Computed values

Rb₂BaGeTe₄ [#121] by r²SCAN+rVV10 -> density 4.82 g/cm³, energy above competing phases 39 meV/atom, cohesive energy 3.32 eV/atom
Mg₂AsN₃ [#36] by DFT-HSE06 -> net magnetic moment 0.00 μB per atom
Ga3OBr5 [P-1], element: O by the Bethe-Salpeter equation for an X-ray absorption spectrum (on r²SCAN's bands) -> cross-section at the first peak of the O K edge by the Bethe-Salpeter equation 2.80 Mb
ZnMnS2 [P-4m2], (112) surface by DFT-r2SCAN -> ionization potential 6.06 eV
GeBr4 [P-43m], carriers: electrons by full matrix elements in PBEsol, on HSE06's bands -> electron mobility from full matrix elements 67 cm²/(V s)
MgCd₂As₂ [#137], temperature: 300 by r²SCAN+rVV10 -> lattice thermal conductivity along c at 300 K by the Boltzmann equation in r2SCAN 1.11 W/(m K)
Al₃Si₉O₃N₁₃ [#6] by DFT-r2SCAN -> net magnetic moment 0.00 μB per atom
ZrTiO₄ [#13] by DFT-r2SCAN -> bulk modulus 192 GPa [observed: ZrTiO4 (columbite-type (alpha-PbO2), disordered cations, Pbcn): bulk modulus 144 GPa (ceramic, 300 K, high-pressure x-ray diffraction)]